Computed values

ZrFeRh4Zn2 (P4/mmm, No. 123) by DFT-r2SCAN -> wavelength of the dip in R(λ) 540 nm, reflectivity at the dip wavelength 52 %
V7W6 (R-3m, No. 166) by DFT-r2SCAN -> interband ε2 at 3 eV 23, interband ε2 at 5 eV 24
PdAu5Zn6 (Immm) by DFT-r2SCAN -> width of the photon-energy range with hyperbolic dispersion 0.00 eV, interband ε2 averaged over 800–2500 nm 15
K2ScGaF6 (Fm-3m) by DFT-r2SCAN -> atomic volume 17 Å³/atom
TaMo3 (Imma) by DFT-r2SCAN -> real part of the dielectric constant at a wavelength of 633 nm -2.1, imaginary part of the dielectric function at 633 nm 28
CsRbPdCl4 (Pmmm, No. 47) by r2SCAN+rVV10 -> Vzz at the Cs nucleus 4.03 ×10²¹ V/m², asymmetry parameter of the electric field gradient at Cs 0.31, magnitude of the Cs quadrupole coupling constant 0.334 MHz, highest pure quadrupole resonance frequency of cesium 0.071 MHz, Vzz at the Rb nucleus -2.13 ×10²¹ V/m², asymmetry parameter of the electric field gradient at Rb 0.82
LaSc2Ru (P4/mmm, No. 123) by DFT-r2SCAN -> spectral reflectance R(λ) at 450 nm 47 %, spectral reflectance R(λ) at 550 nm 57 %, spectral reflectance R(λ) at 633 nm 61 %, spectral reflectance R(λ) at 650 nm 61 %
defect chalcopyrite HgGa2S4 by DFT-r2SCAN -> compression modulus 44 GPa [lab value: bulk modulus 48.1 GPa (defect chalcopyrite, powder, high-pressure experiment)]
Hf3CoPd2Zn3 (P-62m, No. 189) by DFT-r2SCAN -> real part of the dielectric constant at a wavelength of 633 nm 0.97, imaginary part of the dielectric function at 633 nm 18
Sr2CuO2IBr (I4mm, No. 107) by r2SCAN+rVV10 -> ΔE_hull 3 meV atom⁻¹, cohesive energy 4.50 eV atom⁻¹, ρ 5.34 g/cm3, formation energy per atom including spin-orbit coupling -2.113 eV atom⁻¹
CaNi2Sb2 (I4/mmm, No. 139) by DFT-r2SCAN -> bandgap calculated with spin–orbit coupling (SOC) 0.00 eV
Sc2MoNi9 (P4/mmm) by DFT-r2SCAN -> interband ε2 at 3 eV 22, interband ε2 at 5 eV 8.0
Y3Au2Cd3 (P-62m, No. 189) by DFT-r2SCAN -> ρλ along the worst axis 18.5 ×10⁻¹⁶ Ω m²
K3PuF6 (P21/c, No. 14) by DFT-r2SCAN -> volume magnetization μ0M 0.30 T
CeNiF6 (Fm-3m) by r2SCAN+U -> magnetic moment per atom 0.2 Bohr magnetons per atom
EuPtAl2Ge (I4mm) by DFT-r2SCAN -> E_form -0.9 eV atom⁻¹